{"compound": "Ti5VNiPd", "space_group": "Pmm2", "method": "r²SCAN", "remark": "without LO-TO splitting", "top zone-centre optical mode [cm⁻¹]": 319}
{"compound": "K2Li2SnTe4", "space_group": "C222", "method": "PBEsol", "remark": "without LO-TO splitting", "top zone-centre optical mode [cm⁻¹]": 328}
{"compound": "Fe2Co", "space_group": "P-3m1", "system": "ε_biax = -3% in the (0001) plane", "method": "EAM (force field)", "remark": "without LO-TO splitting", "top zone-centre optical mode [cm⁻¹]": 335}
{"compound": "LaAuPd2", "space_group": "R3m", "method": "SevenNet-0 (machine-learned potential)", "remark": "without LO-TO splitting", "top zone-centre optical mode [cm⁻¹]": 165}
{"compound": "γ-N", "system": "at p = 3 GPa", "method": "PBEsol+D3(BJ)", "remark": "without LO-TO splitting", "top zone-centre optical mode [cm⁻¹]": 2444, "experimental value": "N2 (Pa-3) at ambient pressure: highest zone-centre phonon = 2328 cm⁻¹ (Raman)"}
{"compound": "LaAgGa2Al", "space_group": "I-4m2", "method": "r²SCAN", "remark": "without LO-TO splitting", "top zone-centre optical mode [cm⁻¹]": 264}
{"compound": "CaZn2P2", "space_group": "P-3m1", "system": "+4.5% uniaxial strain along [11-20]", "method": "PBEsol", "remark": "without LO-TO splitting", "top zone-centre optical mode [cm⁻¹]": 298}
{"compound": "LaCo4Al3", "space_group": "R-3m", "system": "with the lattice vectors of LaPt4Al3", "method": "PET-OMat-S (machine-learned potential)", "remark": "without LO-TO splitting", "top zone-centre optical mode [cm⁻¹]": 368}
{"compound": "Sb2SeSTe", "space_group": "Cc", "method": "LDA", "remark": "doubtful: it relaxed to a cell whose proportions differ from the given one's by over 8%; without LO-TO splitting", "top zone-centre optical mode [cm⁻¹]": 290}
{"compound": "MgNbPt2", "space_group": "P4/mmm", "method": "LDA", "remark": "without LO-TO splitting", "top zone-centre optical mode [cm⁻¹]": 320}
{"compound": "MgGa2Se4", "space_group": "Fd-3m", "method": "MACE-MPA-0 (machine-learned potential)", "remark": "without LO-TO splitting", "top zone-centre optical mode [cm⁻¹]": 259}
{"compound": "β-HgS", "space_group": "F-43m", "method": "PBEsol", "remark": "without LO-TO splitting", "top zone-centre optical mode [cm⁻¹]": 171, "experimental value": "HgS (F-43m): highest zone-centre phonon = 177 cm⁻¹ (film, optical spectra)"}
{"compound": "TiMoP2", "space_group": "P-3m1", "method": "HSE06", "remark": "without LO-TO splitting", "top zone-centre optical mode [cm⁻¹]": 429}
{"compound": "Ga4Al2BP7", "space_group": "R3m", "method": "PBEsol", "remark": "without LO-TO splitting", "top zone-centre optical mode [cm⁻¹]": 717}
{"compound": "zinc-blende InSb", "space_group": "F-43m", "system": "ε_biax = +1% in the (001) plane", "method": "PBEsol", "remark": "without LO-TO splitting", "top zone-centre optical mode [cm⁻¹]": 171, "experimental value": "unstrained InSb (zincblende, F-43m): highest zone-centre phonon = 179.6 cm⁻¹ (300 K, polarized micro-Raman)"}
{"compound": "NbTe2", "space_group": "P63/mmc", "method": "rVV10", "remark": "without LO-TO splitting", "top zone-centre optical mode [cm⁻¹]": 243, "experimental value": "NbTe2 (monoclinic distorted 1T, C2/m): highest zone-centre phonon = 254.1 cm⁻¹ (Raman spectroscopy)"}
{"compound": "V2Sn", "space_group": "I4/mmm", "method": "MACE-MPA-0 (machine-learned potential)", "remark": "without LO-TO splitting", "top zone-centre optical mode [cm⁻¹]": 244}
{"compound": "Cs2NaAuO", "space_group": "P4/mmm", "method": "PBEsol+D3", "remark": "without LO-TO splitting", "top zone-centre optical mode [cm⁻¹]": 462}
{"compound": "La2LuScO6", "space_group": "P-6m2", "method": "PBEsol", "remark": "without LO-TO splitting", "top zone-centre optical mode [cm⁻¹]": 642}
{"compound": "InGeTe2", "space_group": "R-3m", "system": "+3% biaxial strain in the (0001) plane", "method": "BEEF-vdW", "remark": "without LO-TO splitting", "top zone-centre optical mode [cm⁻¹]": 125}
{"compound": "Al6P5As", "space_group": "Pmm2", "method": "PBEsol", "remark": "without LO-TO splitting", "top zone-centre optical mode [cm⁻¹]": 454}
{"compound": "Cd3HgSb4As4", "space_group": "R3m", "method": "PBEsol", "remark": "without LO-TO splitting", "top zone-centre optical mode [cm⁻¹]": 170}
{"compound": "MoSi2-type Au2Al", "system": "ε_biax = +0.5% in the (001) plane", "method": "HSE06", "remark": "without LO-TO splitting", "top zone-centre optical mode [cm⁻¹]": 187}
{"compound": "In2SnS", "space_group": "I-42d", "method": "r²SCAN", "remark": "without LO-TO splitting", "top zone-centre optical mode [cm⁻¹]": 224}
{"compound": "Ta4SnC2As", "space_group": "P-6m2", "method": "MACE-MPA-0 (machine-learned potential)", "remark": "without LO-TO splitting", "top zone-centre optical mode [cm⁻¹]": 525}
{"compound": "IrIn2", "space_group": "I4/mcm", "method": "SevenNet-0 (machine-learned potential)", "remark": "without LO-TO splitting", "top zone-centre optical mode [cm⁻¹]": 181}
{"compound": "rock-salt YN", "space_group": "Fm-3m", "system": "+3.6% [001]/[110] shear strain", "method": "PBEsol", "remark": "without LO-TO splitting", "top zone-centre optical mode [cm⁻¹]": 201}
{"compound": "Ta4W", "space_group": "R-3m", "method": "HSE06", "remark": "without LO-TO splitting", "top zone-centre optical mode [cm⁻¹]": 175}
{"compound": "SrSbPO6", "space_group": "P312", "method": "SevenNet-0 (machine-learned potential)", "remark": "without LO-TO splitting", "top zone-centre optical mode [cm⁻¹]": 742}
{"compound": "AgCuIn2Se4", "space_group": "I-4", "system": "at p = 4 GPa", "method": "PET-OMAD-S+D3(BJ) (machine-learned potential)", "remark": "without LO-TO splitting", "top zone-centre optical mode [cm⁻¹]": 244}
{"compound": "Bi4Se2S", "space_group": "R-3m", "method": "rVV10", "remark": "without LO-TO splitting", "top zone-centre optical mode [cm⁻¹]": 198}
{"compound": "ordered Cd0.4Hg0.4Zn0.2S", "space_group": "I-4m2", "system": "-1.5% (001) biaxial strain, out-of-plane dimension fixed", "method": "r²SCAN", "remark": "without LO-TO splitting", "top zone-centre optical mode [cm⁻¹]": 308}